Computed values

Task: estimate the PBEsol result for low cristobalite (SiO2).
Answer: Hill-averaged shear modulus GH 39.55 GPa, Hill-averaged Young's modulus 59.68 GPa, C11 52.01 GPa, C12 3.46 GPa, C13 -8.10 GPa and C33 43.80 GPa
When SiO2 (P41212) is measured, the shear modulus is 39.1 GPa (single crystal, Brillouin scattering), the Young's modulus is 65 GPa (low cristobalite, 296 K), the C11 is 59.4 GPa (single crystal, Brillouin scattering), the C12 is 3.8 GPa (single crystal, Brillouin scattering), the C13 is -4.4 GPa (Brillouin scattering) and the C33 is 42.4 GPa (Brillouin scattering).

Task: estimate the PBEsol result for CaCoNiP2 [I-4m2] (on the lattice of CaCoNiAs2).
Answer: N(E) within ~0.2 eV of EF 0.832 states/eV per atom

Task: estimate the PBE+D3(BJ) result for VZrS4 [#187] (ε_biax = +0.5% in the (0001) plane).
Answer: magnetization M 0.1 Bohr magnetons per atom

Task: estimate the r2SCAN result for Ge6SeTe5 [#8] (+2% biaxial strain in (001), no Poisson relaxation).
Answer: average nearest-neighbor distance ⟨dNN⟩ 2.761 Å, d_min(Ge–first shell) 2.589 Å and longest Ge bond length in the first coordination shell 3.417 Å